Simulation summary

| crystal | space group | functional | shear modulus G [GPa] | E-modulus [GPa] | Poisson ratio (ν) | ρ [g/cm^3] | hydrostatic bulk modulus [GPa] | universal anisotropy index (5G_V/G_R + K_V/K_R − 6) | measured |
|---|---|---|---|---|---|---|---|---|---|
| Y6NiSn2 | P-62m | r²SCAN | 23.9 | 63.5 | 0.33 | 5.58 | 61.7 | 4.4 | - |
| Zr6C2ON3 | C2/m, no. 12 | r²SCAN | 155 | 381 | 0.23 | 7.00 | 235 | 0.13 | - |
| normal spinel magnesium orthotitanate | - | r²SCAN | 88.6 | 226 | 0.27 | 3.62 | 167 | 0.14 | density = 3.52 g/cm³ (293 K), bulk modulus = 152 GPa (cubic inverse spinel, ultrasonic measurements) |
| CaNb2O4 | Pbcm | r²SCAN | 87.9 | 224 | 0.28 | 5.48 | 164 | 1.8 | - |
| MnLaBaO4 | I4mm, no. 107 | r²SCAN+U | 52.1 | 136 | 0.31 | 6.49 | 114 | 2.3 | - |
| SnZn3Y4 | R-3m, no. 166 | r²SCAN | 36.9 | 93.2 | 0.26 | 5.88 | 65.5 | 0.89 | - |
| NiMoWP3 | C2/m, no. 12 | r²SCAN | 109 | 278 | 0.28 | 8.52 | 205 | 0.59 | - |
| C30H28CuN8O6S2 | P-1 | r²SCAN+rVV10 | 4.2 | 11.2 | 0.35 | 1.59 | 11.5 | 2.4 | - |